First-principles data

Formula  Space group  System  Theory  Remark  Volume [Å³ per atom]  measured
Cd5ZnSeSTe4  P3m1, no. 156  2 + 2 superlattice  Stillinger-Weber (force field)  -  30  -
FeCoNiPt  Pm  2 + 2 superlattice  PET-OMat-S (machine-learned potential)  -  12  -
GaInAg2O4  P2/m, no. 10  1 + 1 superlattice  r²SCAN  -  13  -
Co3PtZr2Si4  P-4m2, no. 115  -  GGA-PBEsol  -  14  -
AgCuNb10  Cmmm, no. 65  1 + 1 superlattice  PET-MAD-S 1.6 (machine-learned potential)  -  17  -
BiCaSbO4  Cm, no. 8  1 + 1 superlattice  MACE-MPA-0 (machine-learned potential)  -  18  -
Ti4Ag  I4/mmm  -  r²SCAN  -  17  -
Rh2Ca2SiGeN2  P21/m, no. 11  2 + 2 superlattice  PET-OMat-S (machine-learned potential)  -  16  -
Rh3Co3V2  R-3m, no. 166  1 + 1 superlattice  GGA-PBEsol  -  12  -
PtIrFeCr  Pmm2, no. 25  2 + 2 superlattice  GGA-PBEsol  not the ground state; doubtful  13  -
FePdNi4  P-3m1  1 + 1 superlattice  GGA-PBEsol  -  11  -
ZnNi4Ta  F-43m, no. 216  -  LDA  -  12  -
Al2Zr6BC  R-3m, no. 166  2 + 2 superlattice  r²SCAN  -  19  -
GaYCO  P63mc, no. 186  -  r²SCAN  -  14  -
La2Pt2CuAuZn4  P-4m2  1 + 1 superlattice  PET-OMAD-S (machine-learned potential)  doubtful: it relaxed to a cell whose proportions differ from the given one's by over 8%  19  -
Al4RuOs  P21/c, no. 14  2 + 2 superlattice  r²SCAN  -  14  -
AuAgF4  Pmmm, no. 47  1 + 1 superlattice  LDA  -  14  AuAgF4 (I4/mcm): volume 15.12 Å³/atom (diffraction)
KCuC2  P42/mmc  -  LDA  doubtful: it relaxed to a cell whose proportions differ from the given one's by over 8%  21  volume 22.92 Å³/atom (diffraction)
SrMg2Ge2  I4/mmm  -  GGA-PBEsol  -  23  -
CrFeNi8  P4/m  1 + 1 superlattice  MEAM (force field)  -  11  -
Co2Rh2RuAg  Pmm2, no. 25  1 + 1 superlattice  GGA-PBEsol  -  13  -
NbHfMgC  P2/c, no. 13  2 + 2 superlattice  PET-MAD-S 1.6 (machine-learned potential)  -  17  -
SnInPt2Ba2Ge4  P4mm, no. 99  2 + 2 superlattice  GGA-PBEsol  -  23  -
In2H2SeS  P1, no. 1  1 + 1 superlattice  LDA  doubtful: it relaxed to a cell whose proportions differ from the given one's by over 8%  21  -
Sr2Ba2SeSTe2  Pmm2, no. 25  1 + 1 superlattice  r²SCAN  -  37  -
Mo6Nb4TiTa  Cmmm, no. 65  1 + 1 superlattice  PET-OMat-S (machine-learned potential)  -  17  -
Hg2CuBSe4  I-4, no. 82  -  GGA-PBEsol  -  22  -
Ni2YSiGe  P4/nmm, no. 129  1 + 1 superlattice  HSE12s  -  15  -
PbInTi4  C2/m, no. 12  2 + 2 superlattice  PET-OMat-S (machine-learned potential)  -  19  -
CsAuSe  Cmcm  -  GGA-PBEsol  -  35  volume 35.34 Å³/atom (diffraction)
TlRbF2  Amm2, no. 38  3 + 3 superlattice  r2SCAN+rVV10  -  21  -
PtAg2  P-3m1, no. 164  -  PET-MAD-S 1.6 (machine-learned potential)  -  16  -